First-principles data

crystal & space group & case & method & remark & result & lab value \\
\hline
wurtzite GaN & P63mc & - & PBEsol & - & c33 383.5 GPa; c44 92.11 GPa; Poisson's ratio (Hill) 0.259; empirically estimated Vickers hardness 16.34 GPa; speed of sound (longitudinal, polycrystalline) 7.374 km/s; transverse acoustic velocity vT in polycrystalline form 4.205 km/s & C33 398 GPa (wurtzite, single crystal, bulk), C44 105 GPa (298 K), Poisson's ratio 0.18 (single crystal, 298 K), microindentation hardness 10.2 GPa (wurtzite), longitudinal speed of sound 7.8 km/s (from the single-crystal elastic constants), transverse speed of sound 4.44 km/s (from the single-crystal elastic constants) \\
ordered CuS0.5Se0.5 & #156 & +2% biaxial strain in the (0001) plane, other dimensions held & PBEsol & - & density of states within about 0.4 eV of the Fermi energy 0.345 states/eV per atom; strain energy 8.630 meV per atom; mean biaxial stress (tension positive) 3.905 GPa & - \\
β-tin nitride & #176 & - & LDA & - & calculated band gap 0.63 eV & Sn3N4 (γ, spinel, Fd-3m): band gap 1.55 eV \\
gallium(II) sulfide (GaS) & #166 & -3% uniaxial strain along [1-100] & rev-vdW-DF2 & doubtful: it includes the strain energy of another functional's geometry & strain energy 5.958 meV per atom & - \\
ordered Cu2Sb0.25As0.75 & #38 & +1% biaxial strain in the (010) plane & PBEsol & - & density of states within about 0.4 eV of the Fermi energy 0.315 states/eV per atom & - \\
Nb & Im-3m & - & PBE & - & density of states within about 0.2 eV of the Fermi energy 1.546 states/eV per atom; average electron speed at the Fermi level 5.508 10⁵ m/s & - \\
yttrium dicarbide (YC2) & #191 & - & PBE & - & lowest optical-branch frequency at the BZ center (negative for an imaginary mode) -451.3 cm⁻¹ & - \\
Al2 La1 O6 Sc1 & #155 & - & PBE & - & effective mass of electrons 2.15 m0 & - \\
half-Heusler MgCuSb & - & - & PBE+D3 & - & enthalpy of formation -0.28 eV atom⁻¹ & - \\
chalcopyrite ZnSnP2 & I-42d & - & MACE-MPA-0 (machine-learned potential) & - & average volume per atom 23.4 Å³ per atom & - \\
rock-salt calcium sulfide & - & +2% uniaxial strain along [001] & GW (G0W0@LDA) & - & calculated band gap 4.29 eV & unstrained CaS (Fm-3m): band gap 4.41 eV \\
ordered AlP0.75As0.25 & #38 & - & PET-OMat-S (machine-learned potential) & - & bulk modulus K 79 GPa & - \\
zinc-blende Si0.5Ge0.5 & - & - & GFN1-xTB (tight binding) & - & ΔE (vs. I-4m2 phase) -420.6 meV per atom & - \\
cubic perovskite lead metastannate & - & - & PBEsol & - & calculated band gap 0.91 eV & PbSnO3 (Fd-3m): band gap 2.8 eV (powder, UV-vis diffuse reflectance) \\
selenium (Se) & #55 & - & r2SCAN+D3(BJ) & - & average volume per atom 24.5 Å³ per atom & Se (P21/c): volume 30.13 Å³/atom (diffraction) \\
Al2 Si2 Y1 & #164 & - & PBEsol & - & density of states at the Fermi level 0.320 states/eV per atom & - \\